Calculated properties

With CHGNet 0.3.0 (machine-learned potential), we obtain for LaFe2BiO6 (R32) (remark: without LO-TO splitting) a highest phonon wavenumber at q = 0 (without LO–TO splitting) of 558 cm-1. Calculations on orthorhombic Mo3 Ti1 (Cmmm) with DFT-PBE (remark: without LO-TO splitting) yield a highest phonon wavenumber at q = 0 (without LO–TO splitting) of 248 cm-1. Calculations on cubic gallium nitride (+3% (001) biaxial strain) with DFT-PBE (remark: without LO-TO splitting) yield a highest phonon wavenumber at q = 0 (without LO–TO splitting) of 494 cm-1. Experiment gives unstrained GaN (F-43m) a highest zone-centre phonon of 552 cm⁻¹. With DFT-PBEsol, we obtain for trigonal Hg1 Mn1 Se1 Te1 (P3m1) (remark: without LO-TO splitting) a highest phonon wavenumber at q = 0 (without LO–TO splitting) of 190 cm-1.